Simulation summary

Calculations on cubic Laves phase GdAl$_2$ with r2SCANh yield an elastic constant C33 of 182 GPa, an elastic constant C44 of 70.1 GPa and an elastic constant C66 of 70.1 GPa. Experimentally, it has a C44 of 64.61 GPa (4 K, measured elastic constants).
With PBE0, we obtain for La3LuSe6 (space group Pnnm) a calculated band gap of 1.7 eV. In the lab, it shows a band gap of 1.26 eV (powder, diffuse reflectance).
With r2SCAN0, we obtain for hexagonal MnPtGa (space group P63/mmc) a volume of 15 Å³ per atom. When it is measured, the volume is 15.08 Å³/atom (diffraction).
With BEEF-vdW, we obtain for hexagonal CdSe an elastic constant C33 of 69.0 GPa, an elastic constant C44 of 11.7 GPa and an elastic constant C66 of 13.0 GPa. In the lab, it shows a C33 of 83.6 GPa (hexagonal), a C44 of 13.17 GPa (single crystal, 298 K) and a C66 of 14.45 GPa (single crystal, 298 K).
Calculations on GdAg$_2$ (space group I4/mmm, tetragonal) with HSE06 yield a lattice constant a of 3.780 Å and a lattice constant c of 9.339 Å. Experimentally, GdAg2 (I4/mmm) has a = 3.726 Å (C11 type).
Calculations on Mg$_3$Al$_2$Si$_3$O$_{12}$ (space group Ia-3d, cubic) with SCAN (remark: without LO-TO splitting) yield a highest zone-center phonon frequency of 1073 cm⁻¹.
Calculations on akimotoite (MgSiO3) (space group R-3) with r2SCAN yield an elastic constant C33 of 376 GPa, an elastic constant C44 of 109 GPa and an elastic constant C66 of 156 GPa. Experimentally, it has a C33 of 382 GPa (ilmenite structure, 298 K), a C44 of 106 GPa (ilmenite, single crystal) and a C66 of 152 GPa (ilmenite, single crystal).
Calculations on Sc$_5$Sn$_3$ (space group P6$_3$/mcm, hexagonal) with PBEsol yield a net magnetic moment of 0.0 μB per atom.
Calculations on LaPO$_4$ (space group P2$_1$/c, monoclinic) with PET-MAD, Reuss's bound at 300 K, on a structure that the potential relaxed and DFT didn't yield a bulk modulus of 102 GPa. Experiment gives it a bulk modulus of 117 GPa (polycrystal).
With r2SCAN+D4, we obtain for beta-HfB$_2$O$_5$ a lattice constant a of 4.375 Å, a lattice constant b of 6.897 Å, a lattice constant c of 8.955 Å and a cell angle β of 90.76 degrees. In the lab, HfB2O5 (P21/c) shows a = 4.384, b = 6.905, c = 8.973 Å (X-ray diffraction, on the paper's own axes).
Calculations on kamiokite (Fe$_2$Mo$_3$O$_8$) with HSE06+D3 (remark: D3 may have made this false) yield a volume of 11 Å³ per atom. In experiments on it, the volume is 11.16 Å³/atom (diffraction).
With r2SCAN, at 300 K with vibrations, we obtain for schreibersite (Fe$_3$P) a volume of 12 Å³ per atom.
Calculations on fluorite-type TbO$_2$ (valence configuration includes 4f) with BLYP yield a volume of 13 Å³ per atom. Experiment gives it a volume of 11.81 Å³/atom (diffraction).
Calculations on covellite CuS (space group P6$_3$/mmc, hexagonal) with optB86b-vdW yield a formation energy of -0.2 eV per atom. In the lab, CuS (P63/mmc) shows a formation enthalpy of -53.1 kJ/mol (covellite, 298.15 K).
Calculations on tetragonal BiOCl (space group P4/nmm, tetragonal) with RPBE (remark: it relaxed far from the starting structure; the highest polar mode's) yield a TO phonon at Γ of 477 cm⁻¹.
Calculations on HoPO4 (space group I41/amd) with BLYP (remark: without LO-TO splitting) yield a highest zone-center phonon frequency of 990 cm⁻¹. Experimentally, HoPO4 (I41/amd) has a highest zone-centre phonon of 1057 cm⁻¹ (Raman).